Calculated properties

[r2SCAN] cubic rhenium trioxide (space group Pm-3m), biaxial ε_∥ = -1%, (111) plane (remark: doubtful): DOS near E_F (about ±0.2 eV) = 0.210 states/eV per atom
[PET-MAD-S 1.6 (machine-learned potential)] diyttrium carbide (space group R-3m), biaxial ε_∥ = -3%, (0001) plane: volume per atom = 22.2 Å3/atom [measured: unstrained Y2C (R-3m): volume 22.71 Å³/atom (diffraction)]
[PBEsol] C54-titanium disilicide, biaxial ε_∥ = -1%, (001) plane: ρ(300 K) = 10.2 micro-ohm cm [measured: unstrained TiSi2 (C54, Fddd): resistivity 18 μΩ cm]
[r2SCAN] titanium nitride: DOS near E_F (about ±0.2 eV) = 0.407 states/eV per atom, average Fermi velocity = 7.312 10⁵ m/s, direction-averaged Drude plasma frequency = 7.844 eV, mean ρ_0 × λ over crystal directions = 6.046 10⁻¹⁶ Ω m² [measured: plasma energy 7 eV]
[HSE06] Cd2CaSb2 (space group P-3m1) (remark: doubtful: the step to a band edge, which was taken from another method's bands, may not hold here): calculated lowest direct bandgap = 0.829 eV
[HSE06@PBE] Zn3STe2 (space group I-4m2): calculated lowest direct bandgap = 1.968 eV
[PBEsol] beta-tin (space group I41/amd), biaxial ε_∥ = +1.6%, (001) plane (remark: doubtful): strain energy E_s = 3.106 meV atom⁻¹
[HSE06@PBE] orthorhombic silicon disulfide (space group Ibam), biaxial ε_∥ = -1.2%, (100) plane: calculated lowest direct bandgap = 4.073 eV